DFT results

crystal	space group	case	functional	remark	result	measured
monoclinic RbSn₂IrS₆	C2/m, No. 12	-	PBE	-	magnetization M 0.00 μ_B/atom	-
Cs3Rb4K2As3	P-3m1	-	r2SCAN+rVV10	-	cell volume per atom 36.6 Å³/atom	-
rhombohedral NaSr₄N₂I₃	R3m, No. 160	-	r²SCAN	-	magnetization M 0.00 μ_B/atom	-
rhombohedral MgTeS₃O₁₂	R3, No. 146	-	r²SCAN	-	magnetization M 0.00 μ_B/atom	-
orthorhombic MnRuAs	Pnma, No. 62	-	r²SCAN	-	magnetization M 0.00 μ_B/atom	MnRuAs (Fe2P type, P-62m): saturation moment per atom 1.3 μB
brannerite-type CdV₂O₆	-	-	r²SCAN	-	D_calc 4.80 g/cm^3; ΔE vs. competing phases -12 meV atom⁻¹; cohesion energy 5.35 eV atom⁻¹	density 4280 kg/m³
cubic BAs	F-43m, No. 216	-	evGW0	-	computed band gap 2.00 eV	band gap 1.82 eV (cubic (zinc blende), single crystal, 300 K, UV-visible absorption)
Eu(PF6)Cl	P4/nmm	-	r2SCAN+rVV10	-	cell volume per atom 14.1 Å³/atom	-
monoclinic NbSeBr₃	P2/c, No. 13	-	r²SCAN	-	heat of formation -1.00 eV atom⁻¹	-
monoclinic BaY₂TiO₆	P2₁, No. 4	-	r²SCAN	-	D_calc 4.92 g/cm^3; ΔE vs. competing phases 89 meV atom⁻¹; cohesion energy 6.75 eV atom⁻¹	-
cubic Ag₃SBr	Pm-3m, No. 221	-	HSE06+D3	-	heat of formation -0.14 eV atom⁻¹	-
orthorhombic UPt	Cmcm, No. 63	no spin	r²SCAN	-	D_calc 17.27 g/cm^3; cohesion energy 6.10 eV atom⁻¹; Fermi-level density of states 1.48 per eV per atom	-
monoclinic CuFeF₆	P2₁/c, No. 14	transition: Curie	PBE force theorem, Monte Carlo	-	Curie temperature T_C from force-theorem exchange parameters 707 K	-
monoclinic Ba₂(NH₂)₂S	C2/m, No. 12	-	r²SCAN	-	heat of formation -0.99 eV atom⁻¹	-
PaRhP	P-3m1	-	r²SCAN	the magnetic order is undecided	magnetization M 0.13 μ_B/atom	-
monoclinic CoVO(PO₄)	C2/c, No. 15	-	r2SCAN+U	-	max. atomic moment 2.64 μ_B; μ_0M_s 0.66 T; energy advantage of parallel spin alignment over the best alternative arrangement 5.5 meV per magnetic atom	-